Calculated properties

When tetragonal SrMgAg₅ (I-4m2) is calculated with r2SCAN, the crystallographic density D_x is 7.471 g/cc, the average nearest-neighbor distance ⟨d_NN⟩ is 2.841 angstrom, the lattice parameter a is 7.266 angstrom, the c lattice constant is 5.484 angstrom and the mean distance between the Ag site and its first-shell neighbors is 3.014 angstrom.

We ran PET-OMat-S (machine-learned potential) on HfPd3 (Pm-3m) (remark: without LO-TO splitting) and found that its ω_max(Γ) is 194 cm-1.

We ran PBEsol+DMFT on tetragonal Ti₃Co₂Cu (P4/mmm) (+3% biaxial strain in the (001) plane) and found that its calculated electronic band gap is 0.00 eV.

We ran PBEsol+D3(BJ) on MgZnSb2O7 (C2) (remark: doubtful) and found that its harmonic average of the effective mass of holes over crystal directions is 3.574 m₀.

We ran r2SCAN on orthorhombic In₃AlAsSb₃ (Amm2) (remark: without LO-TO splitting) and found that its ω_max(Γ) is 314 cm-1.

When tetragonal Cd₃IrAu₂ (P4/mmm) (on the lattice of Mg3IrAu2) is calculated with r2SCAN, the average nearest-neighbor distance ⟨d_NN⟩ is 2.768 angstrom and the mean distance between the Cd site and its first-shell neighbors is 2.915 angstrom.

When CdZn5S3Se3 (P3m1) is calculated with PBEsol+U, the cell volume per atom is 21.3 Å³/atom.

We ran PBEsol on tetragonal Co₃Al (I4/mmm) and found that its magnetic moment is 1.00 μB/atom.

When 1T-SiTe2 (P-3m1) (on the lattice of AsTe2) is calculated with rMS-RPBEl (remark: doubtful), the mean Fermi velocity ⟨v_F⟩ is 7.847 10⁵ m/s.

When rhombohedral SrThI₆ (R-3) is calculated with r2SCAN0, the calculated minimum direct band gap is 5.228 eV.

We ran LDA on Mg4S5O3 (R3) (remark: doubtful: it includes the strain energy of another functional's geometry) and found that its MgO₂–MgS₂ mixing energy (Pa-3 endmembers as reference) is 12.80 meV/atom.

We ran TM on Si4Ge3Sn (P3m1) and found that its cell volume per atom is 22.3 Å³/atom.

We ran r2SCAN on rhombohedral In₃Al₄P₄As₃ (R3m) (remark: without LO-TO splitting) and found that its ω_max(Γ) is 454 cm-1.

We ran r2SCAN+D3(BJ) on orthorhombic Sc₄SeS₃Cl₄ (Fmm2) and found that its ΔE_f is -2.35 eV/atom.

We ran PBEsol on orthorhombic WTiMo₂C₄ (Pmm2) and found that its bulk modulus is 331 GPa.

We ran WC on cubic TaRhAgCu (F-43m) and found that its cell volume per atom is 15.0 Å³/atom.

We ran PBEsol on tetragonal CdBeSSe (P-4m2) and found that its θ_D from the mean sound velocity is 303.1 K.

We ran r2SCAN on orthorhombic SrHfO₃ (Cmcm) (+3% biaxial strain in the (001) plane, other dimensions held) and found that its static ε_r is 68.2. Experimentally, unstrained SrHfO3 (orthorhombic perovskite, Pnma) has a static permittivity of 26.2 (300 K, parallel-plate capacitance).

When AlBNP (Pmc21) is calculated with PBE0, the calculated minimum direct band gap is 2.646 eV.

When In3BP2Sb2 (Pmm2) is calculated with PBEsol, the ΔE_f is 0.16 eV/atom.

When triclinic C₆H₄ClNO₂ (P1) is calculated with HSE06+D3(BJ), the calculated minimum direct band gap is 4.633 eV.

We ran HSE06 on orthorhombic Pb₄Se₂STe (Cmmm) and found that its calculated minimum direct band gap is 0.742 eV.

When monoclinic TiSnS₃Se (Cm) is calculated with optB88-vdW, the calculated electronic band gap is 0.00 eV.

We ran r2SCAN on tetragonal Y₄Sc (I4/m) (on the lattice of La4Sc) and found that its near-Fermi-level density of states (DOS, window half-width ≈ 0.2 eV) is 1.943 states/eV per atom, its isotropically averaged Drude plasma energy is 3.167 eV, its bare in-plane plasma frequency ω_p,ab is 3.049 eV, its ħω_p,c is 3.393 eV, its orientation-averaged ρλ product is 13.13 10⁻¹⁶ Ω m² and its basal-plane resistivity scaling figure of merit (ρ_0λ) is 14.30 10⁻¹⁶ Ω m².